wurtzite BP (P63mc), +2% biaxial strain in the (0001) plane / PBE / E(ε) − E(0) 12.69 meV/atom / ⟨σ$_{∥}$⟩ (tension positive) 8.365 GPa
wurtzite cadmium(II) sulfide / PBEsol / lattice parameter a 4.124 Å / cell length c 6.710 Å / density 4.855 g/cm³ / nearest-neighbor distance averaged over all atoms 2.521 Å / shortest center-to-vertex distance in the S coordination polyhedron 2.521 Å / first-shell S bond distance (max.) 2.527 Å [observed: a = 4.136, c = 6.713 Å (hexagonal), density = 4.82 g/cm³ (300 K)]
Na6Se2O8FCl (Fm-3m), on the lattice of Na6S2O8FCl / MS2 / electron band mass 0.54 m_0
bcc ruthenium metal / r²SCAN / mean atomic volume 14 Å³/atom [observed: Ru (P63/mmc): volume = 13.55 Å³/atom (diffraction)]
ordered Mg$_{0.5}$Zn$_{0.5}$O (Cm) / r²SCAN / calculated band gap E$_{g}$ 2.3 eV [observed: Mg0.5Zn0.5O (alloy, P63mc): band gap = 4.5 eV (film)]
platinum beryllium germanide (Pt$_{2}$BeGe) (Fm$\bar{3}$m) / PBEsol / wavenumber of the lowest-lying optical phonon at the Brillouin zone centre (negative if imaginary) 90.91 cm^-1
palladium platinum silicide (PdPtSi) (P$\bar{6}$2m), on the lattice of PdNiSi / r2SCAN+rVV10 / electronic DOS in a window of about ±0.2 eV centered on the Fermi energy 0.147 states/eV per atom
lanthanum titanium silicide (LaTi$_{3}$Si$_{4}$) (Pm), -2.4% biaxial strain in the (010) plane / MACE-MPA-0 (machine-learned potential) / mean atomic volume 17 Å³/atom